First-principles data

PBE run on NbSSe, Bi_{Se} defect in a sheet, 1 in 12 (remark: doubtful) finished: work function Φ = 5.3 eV
optB88-vdW run on W₂Mo₂TeS₃Se₄ (Pm) finished: directionally averaged hole effective mass (harmonic mean) = 0.993 mₑ
MACE-MPA-0 (machine-learned potential) run on Hf₃Zr₃CN₅ (P2/m), neutral V_{N} defect (site 3 of 3), 24-atom cell, from the pure elements finished: energy of formation = 3.3 eV
LAK run on SrTiTe₃ (P6₃/mmc) (remark: doubtful: it includes the strain energy of another functional's geometry) finished: formation enthalpy = -0.9 eV per atom
PBE run on YGa₂(112̄0) (P6/mmm), 8.5 Å film finished: work function Φ = 4.3 eV
PBEsol run on γ-TiAl (P4/mmm) finished: density of states N(E) averaged over approximately EF ± 0.4 eV = 0.901 states/eV per atom
PBEsol run on rock-salt NaBr(001) (Fm3̄m), 11.9 Å film finished: E_vac − E_CBM = 2.2 eV [measured: NaBr (Fm-3m): electron affinity = 0.4 eV (experimental parameter quoted from the review by Poole et al.)]
optB88-vdW run on Te5S3 (Pm-3m) finished: density of states N(E) averaged over approximately EF ± 0.4 eV = 0.606 states/eV per atom, highest Γ-point phonon frequency of the simulation cell = 210.7 cm-1
SCAN run on InGaAl₄P₄As₂ (C2) (remark: doubtful) finished: effective mass of electrons = 0.37 mₑ
LAK run on YInN₂(001) (I4₁/amd), 9.3 Å film finished: valence band maximum below the vacuum level = 3.8 eV
HSE06 run on 2H-WSSe, freestanding sheet, 4 layers (remark: doubtful: the run may have ended in a false, metastable or unconverged electronic or spin state) finished: calculated energy band gap = 1.6 eV [measured: WSSe (P3m1): optical gap = 1.84 eV (film, 1 layer, photoluminescence band centre)]
HSE06@PBE run on ordered Si₀.₇₅Ge₀.₂₅O₂ (C2), neutral V_{Si} defect (site 1 of 2), 24-atom cell finished: calculated widest DOS gap near the Fermi level EF = 2.741 eV, calculated gap between the highest occupied and lowest unoccupied levels = 2.519 eV, M_tot per cell = 4 μB, largest local magnetic moment (spin contribution) = 0.594 μB